First-principles data

Cu2MgSiTe4 (I-42m)
functional: hybrid DFT (HSE06)
lattice thermal conductivity along the a axis at 300 K from the Boltzmann transport equation with HSE06: 5.79 W/mK
κL along b at 300 K (BTE, HSE06): 5.79 W/mK
component of the lattice thermal conductivity tensor along c at 300 K (DFT-HSE06, BTE): 4.82 W/mK
HSE06 BTE mean free path Λ50 at 50% thermal conductivity accumulation at 300 K: 115.5 nm
directionally averaged lattice thermal conductivity κL of the isotopically pure crystal at 300 K from the HSE06 phonon BTE: 5.57 W/mK
Γ_4ph/Γ_total of heat-carrying modes (300 K, BTE, HSE06): 17.2 %

clinobarylite (BaBe2Si2O7)
functional: hybrid DFT (HSE06)
lattice thermal conductivity along the a axis at 300 K from the Boltzmann transport equation with HSE06: 4.06 W/mK
κL along b at 300 K (BTE, HSE06): 5.14 W/mK
component of the lattice thermal conductivity tensor along c at 300 K (DFT-HSE06, BTE): 5.23 W/mK
HSE06 BTE mean free path Λ50 at 50% thermal conductivity accumulation at 300 K: 7.9 nm
directionally averaged lattice thermal conductivity κL of the isotopically pure crystal at 300 K from the HSE06 phonon BTE: 4.86 W/mK
Γ_4ph/Γ_total of heat-carrying modes (300 K, BTE, HSE06): 5.8 %

Rb3AuPb4 intermetallic (Pmmn)
functional: hybrid DFT (HSE06)
lattice thermal conductivity along the a axis at 300 K from the Boltzmann transport equation with HSE06: 0.25 W/mK
κL along b at 300 K (BTE, HSE06): 0.23 W/mK
component of the lattice thermal conductivity tensor along c at 300 K (DFT-HSE06, BTE): 0.58 W/mK
HSE06 BTE mean free path Λ50 at 50% thermal conductivity accumulation at 300 K: 11.0 nm
directionally averaged lattice thermal conductivity κL of the isotopically pure crystal at 300 K from the HSE06 phonon BTE: 0.35 W/mK
Γ_4ph/Γ_total of heat-carrying modes (300 K, BTE, HSE06): 15.3 %

ScMoO4 (Pbcn)
functional: hybrid DFT (HSE06)
remark: without scattering by spins, k-mesh untested
lattice thermal conductivity along the a axis at 300 K from the Boltzmann transport equation with HSE06: 6.50 W/mK
κL along b at 300 K (BTE, HSE06): 7.15 W/mK
component of the lattice thermal conductivity tensor along c at 300 K (DFT-HSE06, BTE): 6.93 W/mK
directionally averaged lattice thermal conductivity κL of the isotopically pure crystal at 300 K from the HSE06 phonon BTE: 6.94 W/mK
lattice thermal conductivity (LTC) along the highest-LTC direction, HSE06-BTE, 300 K: 7.15 W/mK

MgSc2Te4 (Fd-3m)
functional: hybrid DFT (HSE06)
lattice thermal conductivity along the a axis at 300 K from the Boltzmann transport equation with HSE06: 4.07 W/mK
κL along b at 300 K (BTE, HSE06): 4.07 W/mK
component of the lattice thermal conductivity tensor along c at 300 K (DFT-HSE06, BTE): 4.07 W/mK
HSE06 BTE mean free path Λ50 at 50% thermal conductivity accumulation at 300 K: 84.7 nm
directionally averaged lattice thermal conductivity κL of the isotopically pure crystal at 300 K from the HSE06 phonon BTE: 4.13 W/mK
Γ_4ph/Γ_total of heat-carrying modes (300 K, BTE, HSE06): 11.6 %

tavorite-type vanadium fluorophosphate
functional: hybrid DFT (HSE06)
remark: without scattering by spins
lattice thermal conductivity along the a axis at 300 K from the Boltzmann transport equation with HSE06: 12.35 W/mK
κL along b at 300 K (BTE, HSE06): 5.29 W/mK
component of the lattice thermal conductivity tensor along c at 300 K (DFT-HSE06, BTE): 10.65 W/mK
directionally averaged lattice thermal conductivity κL of the isotopically pure crystal at 300 K from the HSE06 phonon BTE: 9.02 W/mK
lattice thermal conductivity (LTC) along the highest-LTC direction, HSE06-BTE, 300 K: 12.51 W/mK

BaCu2SnSe4 (Ama2)
functional: hybrid DFT (HSE06)
lattice thermal conductivity along the a axis at 300 K from the Boltzmann transport equation with HSE06: 1.18 W/mK
κL along b at 300 K (BTE, HSE06): 0.94 W/mK
component of the lattice thermal conductivity tensor along c at 300 K (DFT-HSE06, BTE): 1.30 W/mK
HSE06 BTE mean free path Λ50 at 50% thermal conductivity accumulation at 300 K: 32.7 nm
directionally averaged lattice thermal conductivity κL of the isotopically pure crystal at 300 K from the HSE06 phonon BTE: 1.15 W/mK
Γ_4ph/Γ_total of heat-carrying modes (300 K, BTE, HSE06): 7.5 %

BaSr2Y2Cu2PtO10 (Cm)
functional: hybrid DFT (HSE06)
remark: without scattering by spins
lattice thermal conductivity along the a axis at 300 K from the Boltzmann transport equation with HSE06: 1.73 W/mK
κL along b at 300 K (BTE, HSE06): 2.38 W/mK
component of the lattice thermal conductivity tensor along c at 300 K (DFT-HSE06, BTE): 2.23 W/mK
directionally averaged lattice thermal conductivity κL of the isotopically pure crystal at 300 K from the HSE06 phonon BTE: 2.07 W/mK
lattice thermal conductivity (LTC) along the highest-LTC direction, HSE06-BTE, 300 K: 2.38 W/mK

hexagonal lanthanum oxysulfide
functional: hybrid DFT (HSE06)
lattice thermal conductivity along the a axis at 300 K from the Boltzmann transport equation with HSE06: 11.27 W/mK
κL along b at 300 K (BTE, HSE06): 11.27 W/mK
component of the lattice thermal conductivity tensor along c at 300 K (DFT-HSE06, BTE): 7.94 W/mK
HSE06 BTE mean free path Λ50 at 50% thermal conductivity accumulation at 300 K: 67.4 nm
directionally averaged lattice thermal conductivity κL of the isotopically pure crystal at 300 K from the HSE06 phonon BTE: 10.18 W/mK
four-phonon contribution to the total scattering rate of heat-carrying phonons at 300 K (HSE06): 4 %
measured: thermal conductivity = 0.05 W/(cm K), or 5 W/(m K) (hexagonal, single crystal)

magnesium indium chromium sulfide Mg2In3CrS8 (R-3m)
functional: hybrid DFT (HSE06)
remark: without scattering by spins
lattice thermal conductivity along the a axis at 300 K from the Boltzmann transport equation with HSE06: 6.96 W/mK
κL along b at 300 K (BTE, HSE06): 6.96 W/mK
component of the lattice thermal conductivity tensor along c at 300 K (DFT-HSE06, BTE): 6.84 W/mK
directionally averaged lattice thermal conductivity κL of the isotopically pure crystal at 300 K from the HSE06 phonon BTE: 6.94 W/mK
lattice thermal conductivity (LTC) along the highest-LTC direction, HSE06-BTE, 300 K: 6.96 W/mK

Sr4SeS3 (C2/m)
functional: hybrid DFT (HSE06)
lattice thermal conductivity along the a axis at 300 K from the Boltzmann transport equation with HSE06: 5.84 W/mK
κL along b at 300 K (BTE, HSE06): 6.35 W/mK
component of the lattice thermal conductivity tensor along c at 300 K (DFT-HSE06, BTE): 5.14 W/mK
HSE06 BTE mean free path Λ50 at 50% thermal conductivity accumulation at 300 K: 42.1 nm
directionally averaged lattice thermal conductivity κL of the isotopically pure crystal at 300 K from the HSE06 phonon BTE: 5.83 W/mK
Γ_4ph/Γ_total of heat-carrying modes (300 K, BTE, HSE06): 7.4 %

CaZn2N2 (P-3m1)
functional: hybrid DFT (HSE06)
lattice thermal conductivity along the a axis at 300 K from the Boltzmann transport equation with HSE06: 10.85 W/mK
κL along b at 300 K (BTE, HSE06): 10.85 W/mK
component of the lattice thermal conductivity tensor along c at 300 K (DFT-HSE06, BTE): 8.73 W/mK
HSE06 BTE mean free path Λ50 at 50% thermal conductivity accumulation at 300 K: 40.7 nm
directionally averaged lattice thermal conductivity κL of the isotopically pure crystal at 300 K from the HSE06 phonon BTE: 10.45 W/mK
Γ_4ph/Γ_total of heat-carrying modes (300 K, BTE, HSE06): 6.1 %

potassium iron oxide K2Fe4O7 (P-31m)
functional: hybrid DFT (HSE06)
remark: without scattering by spins
lattice thermal conductivity along the a axis at 300 K from the Boltzmann transport equation with HSE06: 3.86 W/mK
κL along b at 300 K (BTE, HSE06): 3.86 W/mK
component of the lattice thermal conductivity tensor along c at 300 K (DFT-HSE06, BTE): 2.98 W/mK
directionally averaged lattice thermal conductivity κL of the isotopically pure crystal at 300 K from the HSE06 phonon BTE: 3.58 W/mK
lattice thermal conductivity (LTC) along the highest-LTC direction, HSE06-BTE, 300 K: 3.86 W/mK

delafossite AgScO2 (R-3m)
functional: hybrid DFT (HSE06)
lattice thermal conductivity along the a axis at 300 K from the Boltzmann transport equation with HSE06: 21.70 W/mK
κL along b at 300 K (BTE, HSE06): 21.70 W/mK
component of the lattice thermal conductivity tensor along c at 300 K (DFT-HSE06, BTE): 31.96 W/mK
HSE06 BTE mean free path Λ50 at 50% thermal conductivity accumulation at 300 K: 58.3 nm
directionally averaged lattice thermal conductivity κL of the isotopically pure crystal at 300 K from the HSE06 phonon BTE: 25.29 W/mK
Γ_4ph/Γ_total of heat-carrying modes (300 K, BTE, HSE06): 15.2 %

SrGaSbO5 (C2/c)
functional: hybrid DFT (HSE06)
lattice thermal conductivity along the a axis at 300 K from the Boltzmann transport equation with HSE06: 5.75 W/mK
κL along b at 300 K (BTE, HSE06): 4.71 W/mK
component of the lattice thermal conductivity tensor along c at 300 K (DFT-HSE06, BTE): 5.68 W/mK
HSE06 BTE mean free path Λ50 at 50% thermal conductivity accumulation at 300 K: 32.9 nm
directionally averaged lattice thermal conductivity κL of the isotopically pure crystal at 300 K from the HSE06 phonon BTE: 5.85 W/mK
Γ_4ph/Γ_total of heat-carrying modes (300 K, BTE, HSE06): 8.5 %

orthorhombic strontium hafnate (Pnma)
functional: hybrid DFT (HSE06)
lattice thermal conductivity along the a axis at 300 K from the Boltzmann transport equation with HSE06: 4.48 W/mK
κL along b at 300 K (BTE, HSE06): 4.45 W/mK
component of the lattice thermal conductivity tensor along c at 300 K (DFT-HSE06, BTE): 4.33 W/mK
HSE06 BTE mean free path Λ50 at 50% thermal conductivity accumulation at 300 K: 16.3 nm
directionally averaged lattice thermal conductivity κL of the isotopically pure crystal at 300 K from the HSE06 phonon BTE: 4.44 W/mK
Γ_4ph/Γ_total of heat-carrying modes (300 K, BTE, HSE06): 10.5 %
measured: thermal conductivity = 5.125 W/(m K) (polycrystal, 300 K), thermal conductivity = 5.2 W/(m K) (orthorhombic perovskite, ceramic, 298 K, corrected to 100% density)